- BaSrHf2O6 [P4/mmm], biaxial ε∥ = +1%, (110) plane: PBEsol volume 14.2 Å^3/atom
- Ga$_5$AlN$_3$Sb$_3$ [Pm], +2% (010) biaxial strain: PBE lattice parameter a 7.996 Å, cell parameter along the b axis 3.252 Å, unit-cell parameter c 11.03 Å, ρ$_{calc}$ 4.572 g/cm3, mean nearest-neighbour distance 2.184 Å, minimum first-shell coordination distance d$_{min}$ of Al 1.844 Å
- Na$_2$ZrWS$_4$ [P-6m2], +1.5% (11-20) biaxial strain: SCAN electronic density of states near the Fermi level (within about 0.2 eV) 0.570 states/eV per atom
- LaAlO$_3$ [P2$_1$/m]: PBEsol hole effective mass m$_h$* harmonically averaged over directions 1.244 mₑ
- Ge$_2$Si$_3$O$_{10}$ [C2]: MACE-MPA-0 (machine-learned potential) volume 23.1 Å^3/atom
- CoPt$_2$Ni [Cm]: PET-OMat-S (machine-learned potential) bulk modulus B 186 GPa
- B2 MgPd: PBEsol (remark: doubtful) avg. Fermi velocity v$_F$ 7.821 10⁵ m/s
- PtNi$_6$ [C2/m], spin-unpolarized: r2SCAN (remark: doubtful) electronic density of states near the Fermi level (within about 0.4 eV) 1.872 states/eV per atom
- In$_2$GaP$_2$As [Imm2]: PBE volume 25.5 Å^3/atom
- rutile TiO$_2$, (001)-plane biaxial strain: -3%, cell clamped out of plane: Buckingham (force field) strain energy 34.60 meV per atom, average of the two in-plane principal stresses (tension taken as positive) -19.75 GPa
- ZrAg [R-3m]: r2SCAN volume 20.0 Å^3/atom [lab value: ZrAg (P4/nmm): volume = 19.85 Å³/atom (diffraction)]
- Ba$_3$ZrTi$_2$O$_9$ [Amm2], (100)-plane biaxial strain: +3%, cell clamped out of plane: PET-MAD-S 1.6+D3(BJ) (machine-learned potential) strain energy 18.28 meV per atom, average of the two in-plane principal stresses (tension taken as positive) 6.489 GPa
- Mn2IrPd [C2/m]: revPBE magnetization M 0.00 Bohr magnetons per atom
- TaNbC2 [C2/m], R-3m order: revPBE (remark: doubtful: it includes the strain energy of another functional's geometry) energy relative to the ordered Cm structure 0.079 meV per atom
- GaAlAsSb [Pmm2], ε_[100] = -1%, uniaxial: PBE strain energy 0.813 meV per atom, σ (uniaxial, tension positive) -0.923 GPa
- 4H-Ag [P63/mmc]: revPBE electronic density of states near the Fermi level (within about 0.2 eV) 0.270 states/eV per atom, avg. Fermi velocity v$_F$ 13.70 10⁵ m/s
- Co3Pt4Sn4 [P3m1]: LDA electronic density of states near the Fermi level (within about 0.4 eV) 0.829 states/eV per atom, spin polarisation in the vicinity of the Fermi level -6.45 %, maximum local spin moment 0.282 μ_B
- rock-salt GeS: MS2 volume 19.5 Å^3/atom [lab value: GeS (Pnma): volume = 20.54 Å³/atom (diffraction)]
- V$_2$WMoTe$_8$ [P3m1], +1% (0001) biaxial strain: rev-vdW-DF2 volume 25.5 Å^3/atom
- TmCr$_5$Cd [P6$_3$/mmc]: PBE volume 15.6 Å^3/atom
- Zr$_2$CrN$_3$ [P-6m2], external pressure of 4 GPa: PBE electronic density of states near the Fermi level (within about 0.2 eV) 0.451 states/eV per atom
- Sr$_3$Hf$_2$SnO$_9$ [P4/mmm]: TPSS average electron effective mass 0.42 mₑ
- Na$_4$LiBr$_5$ [I4/mmm]: PBEsol average electron effective mass 0.32 mₑ
- Cd$_7$ZnS$_4$Te$_4$ [R3m]: PET-OMat-S (machine-learned potential) (remark: without LO-TO splitting) highest-frequency Γ mode without LO–TO splitting 296 cm⁻¹
- Mg$_2$Cd$_4$S$_3$Se$_3$ [P3m1]: PET-MAD-S 1.6 (machine-learned potential) E$_f$ -1.04 eV atom⁻¹
- TiNb$_5$W$_2$C$_4$ [Pm]: PBEsol calculated bandgap energy 0.00 eV
- Mg$_2$Ni [Fm-3m]: vdW-DF-C09 electronic density of states near the Fermi level (within about 0.2 eV) 0.400 states/eV per atom, avg. Fermi velocity v$_F$ 7.636 10⁵ m/s
- Li$_2$VSe$_2$ [Fmm2]: r2SCAN calculated bandgap energy 0.00 eV
- LaPb2TaO6 [C2/m], -1.5% biaxial strain in the (001) plane: PBEsol lattice parameter a 9.885 Å, cell parameter along the b axis 5.803 Å, unit-cell parameter c 6.253 Å, ρ$_{calc}$ 9.116 g/cm3, mean nearest-neighbour distance 2.117 Å, minimum first-shell coordination distance d$_{min}$ of O 1.971 Å
- LaRu$_2$Zn [P6$_3$/mmc]: MACE-MPA-0 (machine-learned potential) wavenumber of the lowest-lying optical phonon at the Brillouin zone centre (negative if imaginary) 28.34 cm⁻¹
- CuInTe2 [P3m1]: PBE elastic tensor component C$_{44}$ 12.29 GPa
- MnPtSb [P4$_2$/mmc]: revTPSS magnetization M 1.51 Bohr magnetons per atom [lab value: MnPtSb (C1b, F-43m): saturation moment per atom = 1.38 μB]